Calculated properties

| Crystal | Symmetry | Case | Method | Remark | Result | expt. |
|---|---|---|---|---|---|---|
| ordered In$_{0.5}$Ga$_{0.5}$Sb (010) surface | Cm | 5.7 Å film | PBEsol | - | surface energy per unit area 0.3 J/m2 | - |
| NaHg (001) surface | Cmcm | 5.3 Å film | PBE | - | WF 2.8 eV | - |
| TiO2 | Pnma | (001) surface, 4.5 Å film | PBE | - | electron affinity χ 4.3 eV | TiO2 (phase not stated): electron affinity 4.1 eV |
| HfZr$_5$C$_2$N$_4$ | Pm | - | PET-OMat-S (machine-learned potential) | - | bulk modulus B$_0$ 233 GPa | - |
| 4H-ZnS (11-20) surface | - | 9.6 Å film | HSE06@PBE | - | ionisation energy 7.0 eV | ZnS (phase not stated): ionisation energy 7.5 eV (photothreshold) |
| wurtzite MgO | P63mc | Al substituting for Mg, 1 in 18 | LDA | doubtful: it includes the strain energy of another functional's geometry | substitution energy E$_{sub}$ 0.1 eV | - |
| ThHf2O6 | P-31m | N substituting for O, 5.56% N | HSE06 | - | calculated max. energy gap near E$_F$ 2.786 eV; calculated HOMO-LUMO gap 2.718 eV; total spin magnetic moment of the cell 1 μB; maximum spin magnetic moment on a single atom 0.663 μB | - |
| TaMoN$_2$ | P-3m1 | V$_{N}^{×}$ defect (site 2 of 2), 32-atom cell | PBE | - | electronic density of states near the Fermi level (within about 0.4 eV) 0.437 states/eV per atom | - |
| LaPd$_2$Zn | P6$_3$/mmc | - | PBEsol | without LO-TO splitting | top zone-centre optical mode 193 cm-1 | - |
| ordered Sn$_{0.5}$Si$_{0.5}$O$_2$ | Pnc2 | - | r2SCAN | - | hole effective mass (harmonic mean over directions) 1.924 mₑ | - |
| CdZnSe2 | R3m | Hg substituting for Zn, 1 in 7 | HSE06@PBE | - | calculated max. energy gap near E$_F$ 1.533 eV; calculated HOMO-LUMO gap 1.533 eV | undoped CdZnSe2 (alloy, F-43m): band gap 2.1 eV (experimental value quoted from Adachi's 2009 compilation) |
| ordered W$_{0.5}$Mo$_{0.5}$Se$_2$ | Pmmn | ultrathin sheet, 1 layer | HSE06@PBE | - | ionisation energy 5.3 eV | - |
| NbMoAs2 | P-3m1 | neutral As-on-Nb antisite (site 1 of 2), 32-atom cell, from the pure elements | PBE | doubtful: it includes the strain energy of another functional's geometry | formation energy E$_f$ 3.4 eV | - |
| WSSe | Imm2 | ultrathin sheet, 2 layers | PBE+D3(BJ) | - | electron affinity χ 3.8 eV | - |
| Mg$_2$SnSiN$_4$ | I-4 | - | PET-OMat-S (machine-learned potential) | - | volume 13 A^3/atom | - |
| delta-GaSe | - | ultrathin sheet, 2 layers | PBE+D3(BJ) | - | cleavage energy 0.3 J/m2 | - |